{"compound": "ZrAuSn", "space_group": "Pnma", "method": "PET-MAD-S 1.6 (machine-learned potential)", "remark": "doubtful: it relaxed to a cell whose proportions differ from the given one's by over 8%", "formation enthalpy [eV per atom]": -0.50}
{"compound": "FeAl2B2", "space_group": "P4/mbm", "method": "HSE", "calculated Eg [eV]": 0.00}
{"compound": "L12 Fe3Ga", "space_group": "Pm-3m", "system": "-0.75% uniaxial strain along [111]", "method": "GGA-PBEsol", "lattice parameter along the a axis [Å]": 3.593, "calculated density [g/cm3]": 8.493, "mean NN distance [Å]": 2.533, "min. Ga–1NN distance [Å]": 2.533, "longest Ga bond length in the first coordination shell [Å]": 2.549, "average strain perpendicular to the loading direction [%]": 0.163, "lab value": "unstrained Fe3Ga (Pm-3m): a = 3.701 Å (diffraction)"}
{"compound": "orthorhombic Ge5SnSe4Te2", "space_group": "Pmm2, No. 25", "method": "rMS-RPBEl", "D(E) averaged from about 0.4 eV below to about 0.4 eV above EF [states/eV per atom]": 0.316}
{"compound": "trigonal Ga5Al3Te3Se5", "space_group": "P3m1, No. 156", "system": "shear strain of +1.2% between the [11-20] and [1-100] directions", "method": "MACE-MPA-0+D3(BJ) (machine-learned potential)", "E_strained − E_unstrained [meV per atom]": 0.305, "shear stress τ [GPa]": 0.305}
{"compound": "tetragonal V3B2", "space_group": "P4/mbm, No. 127", "system": "-1.6% (001) biaxial strain", "method": "SevenNet-l3i5 (machine-learned potential)", "E_strained − E_unstrained [meV per atom]": 7.266, "average in-plane stress (tensile positive) [GPa]": -7.366}
{"compound": "hexagonal Ti4NiGaN2", "space_group": "P-6m2, No. 187", "method": "r²SCAN", "average volume per atom [Å^3/atom]": 12.4}
{"compound": "tetragonal NpFe2Si2", "space_group": "I4/mmm, No. 139", "system": "+1.5% (001) biaxial strain", "method": "MACE-MPA-0 (machine-learned potential)", "softest optical mode frequency at q = 0 (negative if unstable) [cm⁻¹]": 67.92}